DFT results

r2SCAN+rVV10 gives orthorhombic GeIrF8 (Pca2_1, No. 29) an E_form of -2.08 eV per atom.
PBEsol+DMFT at 600 K with a fixed double counting, paramagnetic predicts that tetragonal V7Mn5C4 (P4/mmm, No. 123) (double counting: fixed, bands: pbesol, kelvin: 600) has a charge gap of the paramagnetic DMFT solution of 0.0 eV, a mass renormalisation factor within DMFT of 1.70, a Sommerfeld coefficient γ per formula unit from DMFT of 76.7 mJ/(mol K²), a maximum single-axis long-lived local moment of the paramagnetic phase from DMFT of 0.92 μB and a highest DMFT-calculated instantaneous local moment along the quantization axis of 2.21 μB.
r²SCAN predicts that orthorhombic MnRuCu3As (Pmc2_1, No. 26) (remark: the magnetic order is undecided) has a magnetization M of 0.69 μB per atom.
r²SCAN gives monoclinic CuMoO3 (C2/c, No. 15) a calculated bandgap energy of 0.49 eV.
r²SCAN gives monoclinic CaMnBeP2 (P2_1/m, No. 11) a spin-spiral stabilization energy relative to the most stable collinear configuration of 6.6 meV per magnetic atom, a real-space periodicity of the spiral magnetic order of 17 Å, a deviation from collinearity of the nearest mutually rotated spins in the spin spiral of 41 degrees and a spin-spiral rotation angle per unit length of 212 ° per nm.
r²SCAN predicts that Ti2Mo3Al5 (I-4) has a magnetization M of 0.00 μB per atom.
HSE predicts that Mn(NH2)2 (I-42d) has a calculated lowest direct bandgap of 3.52 eV.
the RPA on formation and cohesion (on r2SCAN's orbitals) gives AlGe (Pbca) a formation energy in the random phase approximation of -0.01 eV per atom and an atomisation energy per atom within the random phase approximation (RPA) of 3.55 eV per atom.
r2SCAN+rVV10 gives monoclinic MgAuScSiS4 (C2/m, No. 12) an E_form of -1.13 eV per atom.
r2SCAN+rVV10 predicts that monoclinic CsFeSe2 (C2/m, No. 12) has a density of 4.65 g cm⁻³, an energy relative to competing phases of -60 meV/atom and a cohesive energy of 3.75 eV per atom.
r²SCAN gives CrIr2Ag (P4/mmm) a density of 15.49 g cm⁻³, an energy relative to competing phases of 43 meV/atom, a cohesive energy of 5.30 eV per atom and a density of states at the Fermi level of 0.62 per eV per atom.
r²SCAN gives the (2-1-13) surface of TaMn2Fe6 (R-3) an E_surf of 2.20 J/m2.
r²SCAN gives trigonal SrSi8 (01-12) (P-3m1, No. 164) an E_surf of 1.03 J/m2.
r2SCAN+rVV10 predicts that trigonal SnMoN (P-3, No. 147) has an E_form of -0.28 eV per atom.
an optimally tuned hybrid with spin-orbit coupling predicts that orthorhombic WTeO6 (Imma, No. 74) has a calculated bandgap energy of 4.54 eV.
r2SCAN+rVV10 gives monoclinic Mg2NiP2 (C2/m, No. 12) a calculated bandgap energy of 0.00 eV.
r2SCAN+rVV10 predicts that cubic vanadium ditelluride (VTe2) (Pa-3, No. 205) has a V/N of 25.6 Å3/atom. Measurements on VTe2 (C2/m) find a volume of 24.47 Å³/atom (diffraction).
r2SCAN+U predicts that monoclinic WMoO6 (P2_1/c, No. 14) has a magnetization M of 0.00 μB per atom.
r²SCAN predicts that tetragonal La2NbO4 (I-42m, No. 121) has a maximum local moment m_max of 0.16 μB, a saturation magnetization of 0.00 T and an energy of the lowest non-ferromagnetic order relative to the ferromagnetic state of -13 meV per magnetic atom.
PET-MAD, harmonic, on a structure that the potential relaxed and DFT didn't predicts that orthorhombic YAg2ScO4 (Pbcm, No. 57) has a MLIP-predicted lowest ω_opt(Γ) (< 0 if imaginary) of 32 cm⁻¹, a highest Γ-point phonon frequency without LO-TO splitting (machine-learning potential) of 666 cm⁻¹, a MLIP-predicted frequency of the softest cell-doubling mode (negative for an unstable mode) of 19 cm⁻¹, a frequency of the most unstable phonon mode with a machine-learned interatomic potential (negative, or 0 if all modes are stable) of 0 cm⁻¹, an upper limit of the phonon spectrum predicted by an ML potential of 666 cm⁻¹ and an average phonon frequency from a machine-learning interatomic potential of 295 cm⁻¹.
r²SCAN predicts that monoclinic BaIrTe3 (P2_1/c, No. 14) has a V/N of 34.0 Å3/atom.
r2SCAN+rVV10 gives TiSbTe4 (P3) a density of 6.11 g cm⁻³, an energy relative to competing phases of 26 meV/atom, a cohesive energy of 3.40 eV per atom and a density of states at the Fermi level of 0.30 per eV per atom.
r²SCAN predicts that Mn3Ni24Ge5 (Pm-3m) has a bulk modulus B_0 of 199 GPa.
r2SCAN+rVV10 predicts that rhombohedral Nb3SbS6 (R-3m, No. 166) has a density of 5.03 g cm⁻³, an energy relative to competing phases of 114 meV/atom, a cohesive energy of 5.17 eV per atom and a density of states at the Fermi level of 0.55 per eV per atom.
r²SCAN predicts that tetragonal Zr3Mo5N3 (P4/mmm, No. 123) has a density of 8.69 g cm⁻³, a cohesive energy of 6.47 eV per atom and a density of states at the Fermi level of 0.36 per eV per atom.
r2SCAN+U+rVV10 predicts that monoclinic NiCo5O12 (C2/m, No. 12) has an E_form of -0.78 eV per atom.
r²SCAN gives monoclinic Sc2IrO5 (C2/c, No. 15) a density of 6.41 g cm⁻³, an energy relative to competing phases of 107 meV/atom and a cohesive energy of 6.33 eV per atom.
r²SCAN predicts that orthorhombic MnIrB (Pnma, No. 62) has a density of 12.31 g cm⁻³, an energy relative to competing phases of -28 meV/atom, a cohesive energy of 5.96 eV per atom and a density of states at the Fermi level of 0.29 per eV per atom.
r²SCAN predicts that Zr2GeO6 (P-1) has a calculated lowest direct bandgap of 4.62 eV.
r2SCAN+U predicts that rhombohedral iron oxyhydroxide (FeO(OH)) (R3m, No. 160) has a bulk modulus B_0 of 99 GPa. In experiments on FeO(OH) (phase not stated), the bulk modulus is 111 GPa.
r²SCAN predicts that tetragonal Au3Ga (I-4, No. 82) (NSP calculation) has a V/N of 17.9 Å3/atom.
HSE predicts that NiAs-type magnesium telluride (P6_3/mmc, No. 194) has a calculated lowest direct bandgap of 2.82 eV. When MgTe (F-43m) is measured, the band gap is 3.5 eV (quoted in the Experimental column of Table 1).